Co-Ni compound CoNi (R-3m, No. 166), (11-20) slab, film 3.7 angstroms in thickness; LDA (remark: doubtful: it includes the strain energy of another functional's geometry); specific surface energy: 3.32 J/m2
2H-MoTe2, two-dimensional structure, 3 layers thick; rev-vdW-DF2; CBM effective mass: 0.53 m_0
GeOs2Ru2Sn3 (P1, No. 1); PBEsol (remark: doubtful: the gap is so narrow that the bands may be crossed or inverted); computed energy band gap: 0.02 eV
(100) C54 Si2Ti surface, film 3.6 angstroms in thickness; LDA; electron work function: 4.11 eV; vs experiment: Si2Ti (Fddd): work function = 3.95 eV
(11-20) CdPbSSe surface (P3m1, No. 156), film 8.1 angstroms in thickness; rVV10; E_vac − E_VBM: 5.46 eV
Tl-In-Bi compound TlInBi2 (Pmma, No. 51); PBEsol; volume: 29.3 A^3/atom
CuPt-ordered InAlP2 (R3m), (11-20) surface, 6.0 Å film; PBEsol; computed energy band gap: 0.56 eV; vs experiment: Al0.5In0.5P (alloy, F-43m): smallest direct gap = 2.69 eV (film, 5 K)
antiperovskite InNSc3; optB88-vdW; electronic density of states near the Fermi level (within about 0.4 eV): 0.468 states/eV per atom
indium gallium nitride InGa5N6 (Cm, No. 8); PET-MAD-S 1.6 (machine-learned potential); volume: 12.0 A^3/atom
Mo-Ir-Au compound Mo6IrAu (Pm-3, No. 200), In_Au, 1 of 4 replaced; PBE; substitution energy E_sub: 0.09 eV
titanium niobium silicide TiNbSi2 (Immm, No. 71), Ta_Nb, 1 of 8 replaced; PET-OMAD-S (machine-learned potential); substitution energy E_sub: 0.23 eV
fergusonite NbO4Y (C2/c, No. 15); PET-OMat-S (machine-learned potential); volume: 12.7 A^3/atom; vs experiment: volume = 12.36 Å³/atom (diffraction)
tetragonal AgInS2, Mg_Ag, 1 of 8 replaced; MACE-MPA-0 (machine-learned potential); substitution energy E_sub: -2.00 eV
Co-Pt-Cu compound Co2PtCu (Pmmm, No. 47); PBEsol; enthalpy of formation: 0.04 eV per atom
ordered CuI0.25Cl0.75 (P-43m, No. 215); WC; CBM effective mass: 0.19 m_0
(10-10) lonsdaleite-type Sn surface, 8.0 Å slab, dangling bonds saturated with H; r²SCAN; E_vac − E_VBM: 4.70 eV
BN (Fm-3m, No. 225); MACE-MPA-0 (machine-learned potential); volume: 5.3 A^3/atom; vs experiment: BN (F-43m): volume = 5.91 Å³/atom (diffraction)
ordered AlSb0.5As0.5 (P-4m2, No. 115); PBE (remark: doubtful: the k-mesh, or the interpolation on it, may be too coarse); direction-averaged optical dielectric constant: 11.47
CNNbTa (P3m1, No. 156), C_N^{0}, 36-atom host supercell, chemical potentials taken from the elemental phases; PBE; formation energy: 2.07 eV
(11-20) HgSeTe2Zn2 surface (P3m1, No. 156), film 8.6 angstroms in thickness; PBE; E_vac − E_CBM: 3.52 eV
(111) Pd surface (Fm-3m, No. 225), film 8.9 angstroms in thickness; revPBE; electron work function: 4.98 eV; vs experiment: work function = 5.55 eV ((111) face)
alpha-quartz O2Si, Li_i^{0}, supercell of 27 atoms, under silicon-rich conditions; MACE-MPA-0 (machine-learned potential); formation energy: -0.75 eV
(110) zircon-type LuO4V surface (I41/amd, No. 141), film 10.0 angstroms in thickness; r²SCAN; average nearest-neighbor distance: 1.790 angstrom; film thickness measured between the outermost atomic centers: 9.390 angstrom; shortest nearest-neighbor distance: 1.695 angstrom
(110) rock-salt NZr surface, film 9.8 angstroms in thickness; PBEsol; electron work function: 2.85 eV; vs experiment: NZr (Fm-3m): work function = 3.9 eV
cadmium mercury zinc telluride Cd2Hg3ZnTe6 (P3m1, No. 156), Cd_Hg^{0} (site 2 of 3), 36-atom supercell; HSEsol (remark: doubtful); computed widest gap in the density of states around E_F: 0.455 eV
zirconium titanium nitride Zr2TiN3 (P-3m1, No. 164), (10-10) slab, film 5.5 angstroms in thickness; PBEsol; electron work function: 3.61 eV
(11-20) ordered Ga0.5Al0.5N surface (R3m, No. 160), film 6.3 angstroms in thickness; PBE; E_vac − E_VBM: 5.73 eV
Ga2TeSe (R3m); optB86b-vdW; computed lowest direct bandgap: 0.251 eV; vs experiment: GaTe0.5Se0.5 (alloy, monoclinic, C2/m): band gap = 1.8 eV (nanostructure, photoluminescence)
Ge4S2SeTe (Pm, No. 6); MS2; computed widest gap in the density of states around E_F: 0.856 eV; computed HOMO-LUMO gap: 0.856 eV
CsKPtCl3Br3 (R3m), (11-20) surface, 15.0 Å film; r2SCAN+D3(BJ)-ATM; E_vac − E_VBM: 6.97 eV
Mn-Fe compound Mn2Fe3 (Fmmm, No. 69); PBEsol; volume: 10.7 A^3/atom
Co-Fe compound CoFe, thin (100)-oriented layer, thickness ~8 Å, Ru replacing the outermost Fe atoms; PBE (remark: doubtful); electronic density of states near the Fermi level (within about 0.2 eV): 1.007 states/eV per atom; spin polarisation of the electronic states near the Fermi level: -45.69 %